{"formula": "GdCd5", "sg": "Cmmm", "xc": "r²SCAN", "volume [Å³/atom]": 23.1}
{"formula": "K2(N3)Br", "sg": "No. 127", "xc": "HSE", "volume [Å³/atom]": 22.2}
{"formula": "Ta48S24Cl", "sg": "No. 2", "case": "nonmagnetic calculation", "xc": "r²SCAN", "volume [Å³/atom]": 17.8}
{"formula": "Lu3Pt4", "sg": "No. 148", "xc": "r²SCAN", "volume [Å³/atom]": 19.3}
{"formula": "Cu2GaAlS4", "sg": "I-4", "xc": "HSE", "volume [Å³/atom]": 18.8}
{"formula": "Pr3AlN", "sg": "No. 221", "xc": "r²SCAN", "volume [Å³/atom]": 25.7}
{"formula": "Sr16Ru15O48", "sg": "P-1", "xc": "r²SCAN", "volume [Å³/atom]": 12.3}
{"formula": "Bi3RuTa12O36", "sg": "P1", "xc": "r²SCAN", "volume [Å³/atom]": 12.7}
{"formula": "ZrPt5Ga", "sg": "P4/mmm", "xc": "r²SCAN", "volume [Å³/atom]": 16.4}
{"formula": "GdMg2Rh", "sg": "No. 63", "xc": "r²SCAN", "volume [Å³/atom]": 21.6}
{"formula": "BiInS", "sg": "C2/m", "xc": "r²SCAN+rVV10", "volume [Å³/atom]": 29.9}
{"formula": "Fe2MnSi", "sg": "No. 225", "xc": "r²SCAN", "volume [Å³/atom]": 10.8, "measured": "volume 10.92 Å³/atom (diffraction)"}
{"formula": "Ag3AuO2", "sg": "No. 166", "xc": "r²SCAN", "volume [Å³/atom]": 17.8}
{"formula": "LiSbSe2", "sg": "No. 141", "xc": "r²SCAN+rVV10", "volume [Å³/atom]": 22.7}
{"formula": "ordered Mg0.4375Hg0.0625Zn0.5SiAs2", "sg": "No. 82", "xc": "r²SCANh", "volume [Å³/atom]": 22.4}
{"formula": "langasite-type Ba3Zn3(TeO6)(PO4)2", "xc": "r²SCAN", "volume [Å³/atom]": 14.3, "measured": "volume 14.28 Å³/atom (293 K, diffraction)"}
{"formula": "ZrNiBC", "sg": "No. 129", "xc": "r²SCAN", "volume [Å³/atom]": 10.7}
{"formula": "Sc5Se5S2", "sg": "No. 12", "xc": "r²SCAN", "volume [Å³/atom]": 21.3}
{"formula": "K3Sc(PO4)2", "sg": "No. 164", "xc": "r²SCAN+rVV10", "volume [Å³/atom]": 13.7, "measured": "K3Sc(PO4)2 (P-3): volume 13.99 Å³/atom (293 K, diffraction)"}
{"formula": "YRuSi", "sg": "No. 62", "xc": "r²SCAN", "volume [Å³/atom]": 17.9}
{"formula": "Zr3NiN", "sg": "No. 63", "xc": "r²SCAN", "volume [Å³/atom]": 16.1}
{"formula": "HoNiAl4", "sg": "No. 63", "xc": "r²SCAN", "volume [Å³/atom]": 16.9}
{"formula": "lithium zirconium nitride", "sg": "No. 164", "xc": "r²SCAN", "volume [Å³/atom]": 10.1}
{"formula": "SrAg2SnS4", "sg": "No. 23", "xc": "HSE", "volume [Å³/atom]": 24.3}
{"formula": "Na2BrCl", "sg": "P4/mmm", "xc": "r²SCAN", "volume [Å³/atom]": 24.3}
{"formula": "CaTi3O7", "sg": "Pnma", "xc": "HSE", "volume [Å³/atom]": 13.7}
{"formula": "ThPtSi", "sg": "No. 109", "xc": "r²SCAN", "volume [Å³/atom]": 21.4}
{"formula": "MnFeGe", "sg": "P3m1", "xc": "r²SCAN", "volume [Å³/atom]": 13.4}
{"formula": "orthorhombic perovskite strontium hafnate", "sg": "No. 62", "xc": "SCAN", "volume [Å³/atom]": 13.5}
{"formula": "ZnPbSbAs", "sg": "No. 9", "xc": "r²SCAN+rVV10", "volume [Å³/atom]": 29.2}
{"formula": "Ti2Sn3O10", "sg": "No. 35", "xc": "r²SCAN", "volume [Å³/atom]": 11.4}
{"formula": "Gd3AuO6", "sg": "No. 2", "xc": "r²SCAN", "volume [Å³/atom]": 14.1, "measured": "volume 14.15 Å³/atom (diffraction)"}